DFT results

At the r²SCAN+rVV10 level, Cs3LaBi2 (Ibam) shows a volumetric mass density of 4.89 g/cm3, an energy relative to competing phases of 63 meV/atom and an energy of cohesion of 2.67 eV/atom.
According to r2SCAN, MnSc2S4 (Fd-3m) has an atomic volume of 21 Å³ per atom. In experiments on it, the volume is 21.30 Å³/atom (diffraction).
At the r2SCAN level, Nd3Pt3Bi4 (I-43d) shows a volumetric mass density of 11.88 g/cm3, an energy relative to competing phases of 78 meV/atom and a density of states at the Fermi energy of 0.67 per eV per atom.
According to r2SCAN, K3Fe4(PO4)4 (P1, no. 1) has a volumetric mass density of 2.92 g/cm3, an energy relative to competing phases of 40 meV/atom, an energy of cohesion of 5.13 eV/atom and a density of states at the Fermi energy of 0.54 per eV per atom.
At the r2SCAN level, Zr5CuSn3 (P63/mcm) shows a heat of formation of -0.6 eV/atom.
At the r2SCAN level, the Eu-Ni-Cu compound EuNi3Cu2 (P6/mmm, no. 191) shows a magnetic moment of 1.0 Bohr magnetons per atom.
At the r²SCAN+rVV10 level, CaPb2Br2F4 (P4mm) shows a calculated minimum direct band gap of 3.84 eV.
According to r2SCAN, U4CPO2 (C2/m, no. 12) has a heat of formation of -1.7 eV/atom.
According to r2SCAN, NaGeB3 (R-3m, no. 166) has a high-frequency dielectric constant ε∞ (r2SCAN) of 7.12.
At the HSE06 level, rubidium hexafluorobismuthate (P63/mmc, no. 194) shows a calculated band gap of 5.6 eV.
At the r2SCAN level, LiMn2(PO4)2 (P1) (remark: the magnetic order is undecided) shows a magnetic moment of 0.7 Bohr magnetons per atom.
At the r²SCAN, on the structure from r²SCANh, of the electrons alone, at long wavelengths level, rock-salt magnesium selenide shows a refractive index n (r2SCAN) of 2.399 and a r²SCAN-calculated refractive index anisotropy Δn of 0.000. Measurements on it find a refractive index of 2.44 (rock salt, at 589 nm).
According to DD-r²SCANH with spin-orbit coupling, cubic Hf3N4 (I-43d) has a calculated band gap of 1.8 eV. As measured, it has a band gap of 1.8 eV (at an unstated temperature, by x-ray absorption and emission).
At the PBE level, the lanthanum tin iodide La5Sn3I (P63/mcm, no. 193) shows a volumetric mass density of 6.60 g/cm3, an energy relative to competing phases of -6 meV/atom, an energy of cohesion of 4.42 eV/atom and a density of states at the Fermi energy of 0.75 per eV per atom.
At the r²SCAN+rVV10 level, TaBS (P-3m1, no. 164) shows a volumetric mass density of 8.83 g/cm3, an energy of cohesion of 6.95 eV/atom and a density of states at the Fermi energy of 0.15 per eV per atom.
At the r²SCAN+U level, Li2AlCrO4 (P2/m) shows an atomic volume of 8 Å³ per atom.